Calculated properties

| compound | symmetry | system | theory | remark | atomic volume [Å^3/atom] | lab value |
|---|---|---|---|---|---|---|
| LiMgInO₃ | Imm2 | - | DFT (PBEsol) | - | 10.3 | - |
| Si2Te5 | C2/m | - | DFT (PBEsol) | doubtful: it relaxed to a cell whose proportions differ from the given one's by over 8% | 29.7 | - |
| elpasolite K₂LiAlF₆ | - | - | DFT (PBEsol) | - | 12.0 | volume = 12.06 Å³/atom (diffraction) |
| Ti₂Ru | I4/mmm | - | vdW-DF-cx | - | 14.8 | - |
| β-BaZrP₂O₈ | - | - | HSE06 hybrid DFT | - | 15.3 | - |
| SrSn₂Te₃ | C2/m | - | r2SCAN meta-GGA | - | 34.4 | - |
| Nb₂GaC | R3̄m | - | MS-PBEl | - | 14.6 | - |
| SnTi₂CGe₂ | I4̄m2 | - | DFT (PBEsol) | - | 20.4 | - |
| Ti₃MoN₄ | P6̄m2 | - | PET-OMAD-S (machine-learned potential) | - | 9.5 | - |
| CaV2O6 | C2/m | - | optPBE-vdW | - | 14.4 | - |
| Sr₂PtAl | R3m | - | DFT (PBEsol) | - | 32.8 | - |
| Zr₂PtS₂Se₄ | P3m1 | - | rVV10 | - | 23.7 | - |
| NaLi₃Be₂Te₃S | Cm | - | PET-MAD-S 1.6 (machine-learned potential) | - | 21.3 | - |
| B₂CS | I4̄2d | - | sX-LDA | - | 8.5 | - |
| BeTe | P42/mnm | - | r2SCAN meta-GGA | - | 23.8 | - |
| NaMgAs | P6̄m2 | - | DFT (PBEsol) | - | 25.6 | NaMgAs (P4/nmm): volume = 23.18 Å³/atom (diffraction) |
| antifluorite Mg₂C | - | - | vdW-DF3-opt1 | - | 13.2 | - |
| WMo₂Se₂Te₄ | P3m1 | +1% equibiaxial strain in (0001) | r2SCAN+rVV10+SOC | - | 25.0 | - |
| Zr₂O | P3̄m1 | - | DFT-LDA | - | 15.3 | - |
| NaLiAl₂Se₄ | I4̄ | - | r2SCAN meta-GGA | - | 25.0 | - |
| Ti₂WAl₃ | Cmmm | - | AM05 | - | 15.4 | - |
| Lu₂O₂Se | P3̄m1 | - | r2SCAN+rVV10 | - | 16.0 | - |
| W₂IrCu | I4/mmm | - | r2SCAN meta-GGA | - | 14.4 | - |
| RbLaPbF6 | P3 | - | r2SCANh | - | 16.1 | - |
| Rb₂Na₂MgZn₃As₄ | Fmm2 | - | HSE06 hybrid DFT | - | 25.6 | - |
| SrC₂ | C2/m | - | DFT (PBEsol) | - | 18.7 | SrC2 (I4/mmm): volume = 19.09 Å³/atom (diffraction) |
| ZrPdSn | P6₃mc | - | r2SCAN meta-GGA | - | 20.3 | ZrPdSn (F-43m): volume = 21.05 Å³/atom (diffraction) |
| SnGe₆Si | I4̄ | +3% equibiaxial strain in (001) | SevenNet-0 (machine-learned potential) | - | 25.2 | - |
| Hf4AlSiC2 | P-6m2 | - | rSCAN | - | 16.0 | - |
| Pb₄Cd₂SeTe₅ | P3m1 | - | r2SCAN meta-GGA | - | 31.6 | - |
| Lu2BiTe | R-3m | - | rVV10+U | - | 29.7 | - |
| MgCd₃Zn₃Te₇ | R3m | - | PET-OMat-S (machine-learned potential) | - | 33.1 | - |